Calculations on W4GeC3 in P-43m with WC (remark: doubtful: it includes the strain energy of another functional's geometry) yield a ΔH$_f$ of 0.52 eV atom⁻¹.

With PET-OMat-S (machine-learned potential), we obtain for trigonal intermetallic Au$_5$Pd$_3$Sn$_8$ in P-3m1, trigonal (remark: without LO-TO splitting) a highest phonon wavenumber at q = 0 (without LO–TO splitting) of 178 cm^-1.

With DFT (r2SCAN), we obtain for orthorhombic lithium magnesium chromium fluoride (Li$_2$MgCrF$_7$) in Ima2, orthorhombic a magnetization M of 0.27 μ_B/atom.

Calculations on hexagonal Ni$_6$Si$_2$Ge in P-6, hexagonal (at 5 GPa) with DFT (PBEsol) yield a ρ$_{calc}$ of 8.272 g/cm3, a mean nearest-neighbour (NN) spacing of 2.315 angstrom, a smallest first-neighbour distance of nickel of 2.273 angstrom and a ΔV/V$_0$ of -2.495 %.

With MACE-MPA-0 (machine-learned potential), we obtain for tetragonal lanthanum manganese aluminum oxide (La$_2$MnAlO$_6$) in P4/mmm, tetragonal a lowest Γ-point phonon frequency excluding acoustic modes (imaginary reported as negative) of 49.20 cm^-1.

Calculations on rhombohedral aluminum indium gallium oxide (AlIn$_2$GaO$_6$) in R3, rhombohedral with DFT-LDA (remark: doubtful) yield a hole effective mass (harmonic mean over directions) of 1.792 mₑ.

With PET-OMat-S (machine-learned potential), we obtain for rhombohedral GdB$_3$C$_3$ in R3m, rhombohedral a cell volume per atom of 10.0 Å3/atom.

Calculations on L10 CoPt in P4/mmm, tetragonal with LDA (VWN) yield a magnetization M of 1.08 μ_B/atom. In experiments on it, the net moment is 1.2 μB/atom.

Calculations on hexagonal WMoS$_2$Se$_2$ in P-6m2, hexagonal (at 4 GPa) with GW (G0W0 from LDA) (remark: doubtful) yield a calculated band gap of 0.88 eV. As measured, WMoS2Se2 (alloy, P63/mmc) has an optical gap of 1.74 eV (nanostructure, UV-Vis absorbance).

With DFT-LDA, we obtain for AlGa3P4 in P-43m (on the lattice of AlIn3P4) a mean nearest-neighbour (NN) spacing of 2.481 angstrom and a mean bond length between the Ga site and its 4 nearest neighbours of 2.480 angstrom.

Calculations on orthorhombic Pb$_2$SbNbO$_6$ in Amm2, orthorhombic with MACE-MPA-0 (machine-learned potential) yield a lowest Γ-point phonon frequency excluding acoustic modes (imaginary reported as negative) of -43.67 cm^-1.

With DFT (PBE), we obtain for rhombohedral yttrium scandium indium nitride (YSc$_2$In$_2$N$_5$) in R3m, rhombohedral (+1.5% uniaxial strain along [11-20]) a hole effective mass (harmonic mean over directions) of 0.418 mₑ.

With DFT (PBE), we obtain for tetragonal Ga$_2$AsBi in P-4m2, tetragonal (-1.5% biaxial strain in the (110) plane) a lattice parameter a of 4.301 angstrom, a c lattice constant of 6.049 angstrom, a ρ$_{calc}$ of 6.285 g/cm3, a mean nearest-neighbour (NN) spacing of 2.589 angstrom, a smallest first-neighbour distance of bismuth of 2.717 angstrom and a longest Bi bond length in the first coordination shell of 2.717 angstrom.

Calculations on cubic intermetallic SrPb$_3$ in Pm-3m, cubic (-2% biaxial strain in the (001) plane) with DFT (r2SCAN) (remark: doubtful) yield a density of states N(E) averaged over approximately E$_F$ ± 0.2 eV of 0.430 states/eV per atom, an avg. Fermi velocity v$_F$ of 4.993 10⁵ m/s and an E(ε) − E(0) of 3.874 meV/atom.

With GFN1-xTB (tight binding), we obtain for rhombohedral gallium aluminum phosphide (GaAlP$_2$) in R3m, rhombohedral a cell volume per atom of 21.9 Å3/atom.

With DFT (PBEsol), we obtain for chalcopyrite MgSiN2 in I-42d a hole effective mass (harmonic mean over directions) of 1.423 mₑ.

Calculations on monoclinic Ge$_3$Si$_3$N$_8$ in Pm, monoclinic (-1.5% biaxial strain in the (001) plane) with DFT (r2SCAN) yield a calculated E$_g$ (direct) of 4.014 eV.

Calculations on trigonal K$_2$GeF$_6$ in P-3m1, trigonal (+1.5% uniaxial strain along [0001], other dimensions held) with DFT-LDA yield an electron effective mass of 0.66 mₑ.

Calculations on rock salt TiN in Fm-3m, cubic with DFT (r2SCAN) yield a density of states N(E) averaged over approximately E$_F$ ± 0.2 eV of 0.408 states/eV per atom and an avg. Fermi velocity v$_F$ of 7.279 10⁵ m/s.

Calculations on hexagonal CdS with PBE+D3 yield a lowest Γ-point phonon frequency excluding acoustic modes (imaginary reported as negative) of 40.00 cm^-1.

Calculations on Hf2W in Cmmm with DFT (PBEsol) yield a density of states N(E) averaged over approximately E$_F$ ± 0.2 eV of 1.314 states/eV per atom.

Calculations on cubic In$_4$SbP$_3$ in P-43m, cubic (+1.6% biaxial strain in the (001) plane) with PET-OMat-S (machine-learned potential) yield a cell volume per atom of 29.3 Å3/atom.

Calculations on cubic barium tin oxide (BaSnO$_3$) in Pm-3m, cubic (on the lattice of BaPbO3) with MACE-MPA-0 (machine-learned potential) yield a B$_0$ of 64 GPa. As measured, unstrained BaSnO3 (cubic, Pm-3m) has a bulk modulus of 146 GPa (ceramic).

Calculations on monoclinic BiSbO$_4$ in P2$_1$/c, monoclinic (-1.5% biaxial strain in the (001) plane) with HSE06@PBE yield a calculated band gap of 2.60 eV.